monoclinic Li2ZrO3: calculated and measured properties

Direct gap: calculated: HSEsol 5.55 eV; LDA 3.81 eV; mBJ 4.96 eV; MS2 4.25 eV; PBE0 6.35 eV; rev-vdW-DF2 3.92 eV; r²SCAN 4.48 eV; HSE06 5.52 eV; HSE06@PBE 5.84 eV; r2SCAN0 6.76 eV; PBE 3.94 eV; r2SCAN+D4 4.50 eV; PBEsol 3.86 eV; PBE+D3 3.93 eV | experiment: 5.5 eV (smallest direct gap, powder, UV-vis diffuse reflectance)